According to optB86b-vdW, zinc-blende InSb (space group F-43m) (remark: doubtful) has an estimated Vickers hardness (empirical correlation) of 2.798 GPa, an aggregate compressional wave velocity VP of 3.414 km/s, a polycrystalline shear wave velocity of 1.832 km/s and a θD from the mean sound velocity of 185.2 K. In the lab, it shows a Knoop hardness of 2.16 GPa, a longitudinal speed of sound of 3.7 km/s, a transverse speed of sound of 1.91 km/s (293 K) and a Debye temperature of 205 K (zincblende, from elastic constants, referred to 0 K).

At the PBE level, AlSb (space group F-43m) shows an estimated Vickers hardness (empirical correlation) of 4.342 GPa, an aggregate compressional wave velocity VP of 4.638 km/s, a polycrystalline shear wave velocity of 2.654 km/s and a θD from the mean sound velocity of 281.8 K. Experiment gives it a Knoop hardness of 400 kgf/mm², or 3.92 GPa, a longitudinal speed of sound of 4.85 km/s (298 K), a transverse speed of sound of 2.84 km/s and a Debye temperature of 292 K (referred to 0 K).

According to PET-OMat-S+D3(BJ) (machine-learned potential), zinc-blende GaAs (space group F-43m) has an estimated Vickers hardness (empirical correlation) of 5.926 GPa, an aggregate compressional wave velocity VP of 4.765 km/s, a polycrystalline shear wave velocity of 2.740 km/s and a θD from the mean sound velocity of 318.7 K. When it is measured, the Knoop hardness is 7.5 GPa (sphalerite, single crystal, 25 g load, varies with orientation), the longitudinal speed of sound is 5.24 km/s, the transverse speed of sound is 3.35 km/s (single crystal, 300 K, piezoelectrically active shear mode) and the Debye temperature is 344 K (0 K).

At the PET-OMat-S (machine-learned potential) level, GaSb shows an estimated Vickers hardness (empirical correlation) of 4.578 GPa, an aggregate compressional wave velocity VP of 4.032 km/s, a polycrystalline shear wave velocity of 2.393 km/s and a θD from the mean sound velocity of 253.8 K. As measured, it has a Knoop hardness of 448 kgf/mm² (single crystal), a longitudinal speed of sound of 4.26 km/s (298 K), a transverse speed of sound of 2.52 km/s and a Debye temperature of 274 K (zincblende, 200 K, calorimetric).

At the PBE level, AlAs shows an estimated Vickers hardness (empirical correlation) of 6.010 GPa, an aggregate compressional wave velocity VP of 5.788 km/s, a polycrystalline shear wave velocity of 3.328 km/s and a θD from the mean sound velocity of 383.9 K. Experiment gives it a Vickers hardness of 5 GPa (zincblende), a longitudinal speed of sound of 5.7 km/s (approximate, derived from GaAs/AlAs superlattice line frequencies with elastic model, along growth axis, Raman folded acoustic phonons) and a Debye temperature of 417 K (sphalerite).

At the PBE+D3(BJ) level, cubic AlP shows an estimated Vickers hardness (empirical correlation) of 7.094 GPa, an aggregate compressional wave velocity VP of 7.990 km/s, a polycrystalline shear wave velocity of 4.453 km/s and a θD from the mean sound velocity of 541.1 K. Measurements on it find a microindentation hardness of 5.5 GPa and a Debye temperature of 687 K (300 K).